[optB88-vdW] MgO (space group P42/mnm) (remark: without LO-TO splitting): highest zone-center phonon = 610 cm⁻¹; vs experiment: MgO (rocksalt, Fm-3m): highest zone-centre phonon = 396 cm⁻¹ (single crystal, 300 K, infrared spectroscopic ellipsometry)
[r2SCAN] Ca2MgN2 (space group C2/m), -0.5% (001) biaxial strain: volume = 17.2 Å³ per atom
[SevenNet-0 (machine-learned potential)] WMoSi2C4 (space group P3m1) (remark: without LO-TO splitting): highest zone-center phonon = 823 cm⁻¹
[MACE-MPA-0 (machine-learned potential)] Ti2Ir (space group I4/mmm) (remark: without LO-TO splitting): highest zone-center phonon = 369 cm⁻¹
[HSE06] Ni2Al (space group Fd-3m): formation energy = -0.19 eV per atom
[r2SCAN] Ag2CuIn (space group F-43m): formation energy = 0.03 eV per atom
[PBEsol] Li2ScTlS2Se2 (space group P1), -1.5% uniaxial strain along [010]: theoretical smallest direct gap = 1.852 eV
[HSE06] MgPdInSn (space group P3m1): formation energy = -0.42 eV per atom